Calculated properties

Br2 Ge4 O2 S1 (C2/m)
functional: r²SCAN
enthalpy of formation: -0.74 eV/atom

high-temperature tetragonal NbPO₅
functional: PBEsol
calculated direct gap Eg,dir: 3.595 eV

pyrochlore Lu₂V₂O₇, at p = 12 GPa
functional: HSE06
remark: doubtful
calculated band gap: 2.04 eV

Zr3BN (R-3), on the lattice of Zr3CN
functional: BLYP
density of states within about 0.2 eV of the Fermi energy: 0.704 states/eV per atom

Al1 Ga3 Rh4 Y2 (Amm2)
functional: optB86b-vdW
density of states within about 0.2 eV of the Fermi energy: 0.503 states/eV per atom

Al1 As1 B3 Sb3 (Cm)
functional: PET-OMat-S (machine-learned potential)
incompressibility: 83 GPa

Ba1 F6 Sn1 (R-3m), under uniaxial strain of +2% in the [11-20] direction, other dimensions fixed
functional: HSE06
calculated band gap: 7.58 eV

C2 Ge1 Sn1 V2 (P3m1), using the GeSi₂C₂Sn cell parameters
functional: PBEsol+DMFT
largest screened d-shell local moment in the paramagnetic phase: 0.548 μB
maximum instantaneous local moment of a d shell: 1.935 μB
effective mass enhancement: 1.471

H6 La1 Os1 (R-3m)
functional: r²SCAN
density of states within about 0.2 eV of the Fermi energy: 0.127 states/eV per atom
electron spin polarization in an energy window around EF: -90.21 %

orthorhombic CsPbBr₃ (Pnma)
functional: r²SCAN
volume: 38.5 Å³ per atom
expt.: volume 39.83 Å³/atom (diffraction)

Cs3 La2 S6 Sc1 (Cm)
functional: PBEsol
enthalpy of formation: -1.83 eV/atom

Au1 Ca1 O2 (C2/m)
functional: PET-OMAD-S (machine-learned potential)
polycrystalline shear modulus in the Voigt-Reuss-Hill approximation: 36.13 GPa
VRH Young's modulus: 96.89 GPa
polycrystalline Poisson's ratio ν (Hill average): 0.341
longitudinal wave velocity of the polycrystalline aggregate: 4.294 km s⁻¹
speed of sound (shear waves, polycrystal): 2.110 km s⁻¹
θD from the mean sound velocity: 294.3 K